Simulation summary

Pb3SnSTeSe2 (Pmm2)
functional: PBEsol
volumetric mass density: 7.630 g/cm^3
mean distance to the closest neighbouring atom: 2.916 Å
lattice constant a: 4.301 Å
lattice parameter b: 8.607 Å
c lattice constant: 6.219 Å
average distance d_avg from Te to the 6 nearest atoms: 3.150 Å

LaSe2Cl2 (C2/m)
functional: r²SCAN+D3(BJ)
volumetric mass density: 4.089 g/cm^3
mean distance to the closest neighbouring atom: 2.558 Å
lattice constant a: 6.910 Å
lattice parameter b: 14.55 Å
c lattice constant: 6.862 Å
angle β between the conventional lattice vectors a and c: 120.0 degrees

Zn4SSeTe2 (P3m1)
functional: r²SCAN
volumetric mass density: 5.256 g/cm^3
mean distance to the closest neighbouring atom: 2.480 Å
lattice constant a: 4.118 Å
c lattice constant: 13.51 Å
⟨d_NN⟩ (Zn site, 4-fold coordination): 2.529 Å

Al6IrAgNi2Pt2 (I4mm)
functional: r²SCAN
volumetric mass density: 9.865 g/cm^3
mean distance to the closest neighbouring atom: 2.552 Å
lattice constant a: 4.262 Å
c lattice constant: 17.97 Å
average distance d_avg from Ag to the 14 nearest atoms: 2.822 Å
average distance d_avg from Ir to the 14 nearest atoms: 2.806 Å

Zn2Ag2Cu2Y (Imm2)
functional: r²SCAN
volumetric mass density: 8.197 g/cm^3
mean distance to the closest neighbouring atom: 2.575 Å
lattice constant a: 5.089 Å
lattice parameter b: 6.733 Å
c lattice constant: 6.652 Å
average distance d_avg from Cu to the 11 nearest atoms: 2.795 Å

HfSrO3 (Cmcm)
functional: r²SCAN
volumetric mass density: 7.739 g/cm^3
mean distance to the closest neighbouring atom: 2.172 Å
lattice constant a: 3.206 Å
lattice parameter b: 10.81 Å
c lattice constant: 7.777 Å
⟨d_NN⟩ (Hf site, 6-fold coordination): 2.106 Å
experimental value: HfSrO3 (perovskite): density 7.74 g/cm³ (from unit-cell volume)

Sn2HfS3Se3 (R3)
functional: r²SCAN+D3(BJ)
volumetric mass density: 5.578 g/cm^3
mean distance to the closest neighbouring atom: 2.584 Å
lattice constant a: 6.483 Å
c lattice constant: 18.38 Å
⟨d_NN⟩ (Hf site, 3-fold coordination): 2.510 Å

Ni2AuCd (P4/mmm)
functional: r²SCAN
volumetric mass density: 12.47 g/cm^3
mean distance to the closest neighbouring atom: 2.660 Å
lattice constant a: 4.080 Å
c lattice constant: 3.415 Å
⟨d_NN⟩ (Cd site, 12-fold coordination): 2.735 Å

W4Pt (R-3m)
functional: r²SCAN
volumetric mass density: 19.45 g/cm^3
mean distance to the closest neighbouring atom: 2.650 Å
lattice constant a: 4.497 Å
c lattice constant: 13.60 Å
⟨d_NN⟩ (W site, 14-fold coordination): 2.927 Å

S (Cmme)
functional: HSE06+D3
volumetric mass density: 2.044 g/cm^3
mean distance to the closest neighbouring atom: 1.860 Å
lattice constant a: 3.849 Å
lattice parameter b: 10.10 Å
c lattice constant: 5.357 Å
average first-shell bond length around the S site: 1.860 Å
experimental value: S (phase not stated): density 2 g/cm³ (293 K, roll sulfur)

AlZr3C2 MAX phase
functional: r²SCAN
volumetric mass density: 5.614 g/cm^3
mean distance to the closest neighbouring atom: 2.417 Å
lattice constant a: 3.335 Å
c lattice constant: 19.94 Å
average first-shell bond length around the Zr site: 2.325 Å
experimental value: density 5.77 g/cm³ (theoretical density from lattice parameters), a = 3.333, c = 19.951 Å (XRD)

NaKRbAs (F-43m)
functional: PBEsol
volumetric mass density: 3.130 g/cm^3
mean distance to the closest neighbouring atom: 3.372 Å
lattice constant a: 7.787 Å
⟨d_NN⟩ (As site, 8-fold coordination): 3.372 Å